Formula, Space group, Case, measured, Theory, Result
monoclinic Cu4Al4TeS7, "Pm, no. 6", -, -, a fit to the RPA's screening (on r2SCAN's bands), range-separation parameter 1.27 Å⁻¹
monoclinic CsKIn2F6, "Cm, no. 8", -, -, hybrid DFT (HSE06), calculated lowest direct bandgap 4.53 eV; bandgap calculated with spin–orbit coupling (SOC) 3.98 eV
tetragonal BeV2O6, "I4_1/acd, no. 142", -, -, DFT (PBEsol), calculated lowest direct bandgap 2.57 eV
Mg3CdO4, Pmmm, Cu on Mg's site, -, "the study of a defect (r2SCAN, against HSE06's band edges)", ΔHf of the defect at EF = E_VBM + Eg/2 in its most favorable growth limit 0.37 eV
C14 CeOs2(10-10), -, -, -, DFT (r2SCAN), specific surface energy 2.18 J/m^2
Bi7AsO12, Pm, -, -, DFT (r2SCAN), crystal density 8.52 g/cm^3; cohesive energy per atom 3.89 eV atom⁻¹
rhombohedral YCu31O48, "R3, no. 146", -, -, r2SCAN+U, elastic shear modulus 90 GPa; modulus of elasticity in tension 234 GPa
triclinic Sr7Sn10As12, "P-1, no. 2", -, -, r2SCAN+rVV10, elastic shear modulus 33 GPa; modulus of elasticity in tension 80 GPa
tetragonal Na2ThBr4Cl2(001), "P4_2/mnm, no. 136", -, -, "HSE06, as a correction to r2SCAN+rVV10", HSE06 ionization potential 7.54 eV; HSE06 electron affinity 2.29 eV
luzonite-type In3GaAs4, P-43m, -, "In0.75Ga0.25As (alloy, F-43m): band gap = 0.57 eV (12 K, band-to-band photoluminescence peak)", hybrid DFT (HSE06), calculated electronic band gap 0.50 eV
orthorhombic TiTaAuB, "Cmcm, no. 63", -, -, DFT (PBEsol), E_form -0.64 eV atom⁻¹
monoclinic Al3SbTe3, "P2_1, no. 4", -, -, "derived from HSE06, and from the study of doping limits (r2SCAN+rVV10, against HSE06's band edges)", doping-limit window width 0.81 eV
monoclinic MgSc7In8Te16, "C2/m, no. 12", point defect H_i, -, r2SCAN+rVV10, interstitial hydrogen binding energy -1.10 eV; relaxation volume of one H interstitial -9.1 Å³; total magnetic moment of the cell with one extra H atom relative to the pristine cell 0.00 Bohr magnetons
rhombohedral Ti2InN, "R-3m, no. 166", -, -, DFT (r2SCAN), volume 14.6 A^3/atom
orthorhombic Zr5Al13Ge2(512), "Immm, no. 71", -, -, DFT (r2SCAN), specific surface energy 1.51 J/m^2
orthorhombic GaCrSiO5, "Pnma, no. 62", -, -, DFT (r2SCAN), crystal density 4.25 g/cm^3; ΔE vs. competing phases 24 meV/atom; cohesive energy per atom 5.67 eV atom⁻¹